Task: estimate the PBEsol result for ordered HfVSi<sub>1.5</sub>Ge<sub>0.5</sub> (Pm, #6) (using the Hf<sub>2</sub>Ti<sub>2</sub>Si<sub>3</sub>Ge cell parameters).
Answer: calculated band gap 0.00 eV

Task: estimate the HSE06+D3(BJ) result for GaBNAs (P-6m2) (at 0.5 GPa).
Answer: calculated band gap 0.36 eV

Q: What does HSE06@PBE give for Al1 B1 N2 (Pmc2<sub>1</sub>, #26) (+1% [100] uniaxial strain)?
A: The calculated band gap is 5.59 eV.

Q: What does HSE06 give for PbGeSi14 (P-42m)?
A: The calculated band gap is 0.54 eV.

Q: What does PBE give for Ge1 O3 Ti1 (Amm2, #38)?
A: The calculated band gap is 2.13 eV.

Q: What does LDA give for SnBr2 (P-3m1) (on the lattice of NiBr2)?
A: The calculated band gap is 0.00 eV.
In the lab, unstrained SnBr2 (Pnma) shows a band gap of 3.4 eV.

Q: What does PBE give for Li2SrNb2O7 (Cmcm) (remark: doubtful: the cell may not be fully relaxed)?
A: The calculated band gap is 1.78 eV.

Task: estimate the B3LYP result for O6 Pb1 Sr1 Ti2 (P4/mmm, #123).
Answer: calculated band gap 3.58 eV
In the lab, Pb0.5Sr0.5TiO3 (alloy) shows an optical gap of 3.55 eV (film).

Task: estimate the HSE06@PBE result for orthorhombic InS (Pnnm) (+3% shear strain between [100] and [001]).
Answer: calculated band gap 1.51 eV
Measurements on unstrained InS (orthorhombic, Pnnm) find a band gap of 2.11 eV (single crystal, 10 K, optical absorption).

Q: What does HSEsol give for Ge1 O3 Zr1 (Amm2, #38)?
A: The calculated band gap is 3.52 eV.

Q: What does PBE0@PBE give for Ba2LaSbO6 (R-3) (-2% biaxial strain in the (0001) plane)?
A: The calculated band gap is 6.51 eV.

Task: estimate the r2SCAN result for Rb4GaTaF12 (P-3m1).
Answer: calculated band gap 4.80 eV